Computed values

DFT (r2SCAN) predicts that rhombohedral BaInO8Rh3Sr [No. 160] (remark: doubtful) has a harmonic mean of the directional hole effective masses of 2.686 mₑ. hybrid DFT (HSE06) gives rhombohedral Al5As3In2Sb4 [No. 160] (at 3 GPa) (remark: without LO-TO splitting) a highest Γ-point phonon frequency of 390 cm^-1. DFT (PBEsol) predicts that monoclinic CGe5SiSn [No. 6] has a ρ of 5.282 g/cm^3, an average nearest-neighbour interatomic distance of 2.221 Å, a cell length a of 6.690 Å, a lattice parameter b of 3.876 Å, a c of 6.728 Å and a conventional unit-cell parameter β of 109.9 °. hybrid DFT (HSE06) predicts that tetragonal Ag3I4Li [No. 121] (+1% biaxial strain in the (001) plane) has a calculated band gap of 3.06 eV. hybrid DFT (HSE06) gives ZrNbN2 [Pmmn] (remark: doubtful: it includes the strain energy of another functional's geometry) a formation energy per atom of -1.44 eV atom⁻¹. PET-OMAD-S (machine-learned potential) predicts that hexagonal AuBa [No. 194] has a formation energy per atom of -0.54 eV atom⁻¹. hybrid DFT (HSE06) gives rhombohedral Al3AsIn2P4 [No. 160] a frequency of the lowest Γ-point optical mode (negative values denote imaginary frequencies) of 45.39 cm^-1. MACE-MPA-0 (machine-learned potential) predicts that tetragonal BrClI2La4O4 [No. 107] has a v_t (polycrystal) of 1.581 km/s and a θ_D from elastic constants of 175.7 K. DFT (PBEsol) gives aluminum antimonide (-1% uniaxial strain along [110]) (remark: without LO-TO splitting) a highest Γ-point phonon frequency of 314 cm^-1. In the lab, unstrained AlSb (F-43m) shows a highest zone-centre phonon of 319 cm⁻¹ (infrared reststrahlen reflectivity). vdW-DF-cx gives cubic InNZr3 [No. 221] a formation energy per atom of -1.06 eV atom⁻¹. DFT (r2SCAN) predicts that Fe7Ni [R-3m] has a net spin moment of 2.47 Bohr magnetons per atom. DFT-LDA predicts that AlB2-type zirconium diboride has a volume of 9.9 Å^3/atom. Experiment gives ZrB2 (P6/mmm) a volume of 10.18 Å³/atom (diffraction). DFT (r2SCAN) predicts that monoclinic O4PtSn [No. 10] has a volume of 11.6 Å^3/atom. PET-MAD-S 1.6 (machine-learned potential) predicts that tetragonal N3Ta4 [No. 139] has a volume of 11.8 Å^3/atom. DFT (r2SCAN) predicts that trigonal Ga2Si2Sr [No. 164] has a density of states within about 0.2 eV of the Fermi energy of 0.147 states/eV per atom, a Drude plasma frequency for light polarized along c of 2.075 eV, a direction-averaged ρλ of 47.20 10⁻¹⁶ Ω m², an in-plane ρλ product of 41.28 10⁻¹⁶ Ω m² and an out-of-plane (c-axis) ρλ product of 66.18 10⁻¹⁶ Ω m². mTASK gives RbTlSn2Cl6 [R3] a harmonic mean of the directional hole effective masses of 0.505 mₑ.